Simulation summary

According to DFT-PBE, rutile magnesium fluoride (at 6 GPa) has a volume of 11.0 Å³/atom. Experiment gives MgF2 (P42/mnm) at ambient pressure a volume of 10.88 Å³/atom (diffraction).